DFT results

15R-zinc sulfide was studied in PBE+D3, where its cell volume per atom equals 20 Å3/atom. As measured, it has a volume of 19.85 Å³/atom (15-layer polytype, diffraction). Within PBEsol, tetragonal lead titanate (#99) is found to have a cell volume per atom of 13 Å3/atom. In the lab, it shows a volume of 12.62 Å³/atom (298 K, diffraction).